First-principles data

1. rubidium iodide (space group P6<sub>3</sub>/mmc, hexagonal), external pressure of 1 GPa: PET-MAD-S 1.6 (machine-learned potential) volume 46.6 Å³/atom; vs observed: RbI (Fm-3m) at ambient pressure: volume 49.21 Å³/atom (diffraction)
2. AuCuSn<sub>2</sub> (space group P-3m1, trigonal), -1.5% strain applied along the [0001] axis: LDA (VWN) theoretical band gap 0.00 eV
3. silver bifluoride (space group R-3m, rhombohedral): DFT-PBEsol (remark: doubtful; without LO-TO splitting) top optical phonon 1578 cm-1
4. GeSiN<sub>2</sub>O (space group Cc, monoclinic), +2% strain applied along the [010] axis: rVV10 (remark: doubtful) hole mass (harmonic mean over directions) 4.916 m_e